Computed values

GW (G0W0 from PBEsol) gives lithium zinc nitride (LiZnN) [F-43m, No. 216] a calculated bandgap of 1.53 eV. In the lab, it shows a band gap of 1.98 eV (photoacoustic spectroscopy).

DFT (PBEsol) gives InGaP2 [P3m1] (+3.6% uniaxial strain along [0001], other dimensions held) a mean nearest-neighbour (NN) spacing of 2.443 angstrom, a shortest bond length from Ga to its first coordination sphere of 2.411 angstrom and a maximum first-shell bond length around gallium of 2.433 angstrom.

revPBE gives tungsten molybdenum carbide (WMoC) [I41md, No. 109] a DOS within ~0.2 eV of E_F of 0.400 states/eV per atom.

DFT (PBE) gives Zr2As2S [P-3m1, No. 164] (remark: doubtful: the gap is so narrow that the bands may be inverted) a harmonic average of the effective mass of holes over crystal directions of 0.224 m0.